Computed values

Calculations on BN (F-43m) (+2.4% uniaxial strain along [110]) with GGA-PBEsol (remark: without LO-TO splitting) yield a highest phonon wavenumber at q = 0 (without LO–TO splitting) of 1056 cm⁻¹. In the lab, unstrained BN (zinc blende (cubic), F-43m) shows a highest zone-centre phonon of 1056 cm⁻¹ (Raman scattering).
Calculations on YScIn2N4 (R3m) with PET-OMat-S+D3(BJ) (machine-learned potential) (remark: without LO-TO splitting) yield a highest phonon wavenumber at q = 0 (without LO–TO splitting) of 598 cm⁻¹.
Calculations on Ga2AlNP2 (Imm2) with SevenNet-l3i5 (machine-learned potential) (remark: without LO-TO splitting) yield a highest phonon wavenumber at q = 0 (without LO–TO splitting) of 461 cm⁻¹.
Calculations on MgGeN2 (I-42d) with PET-OMAD-S+D3(BJ) (machine-learned potential) (remark: without LO-TO splitting) yield a highest phonon wavenumber at q = 0 (without LO–TO splitting) of 745 cm⁻¹.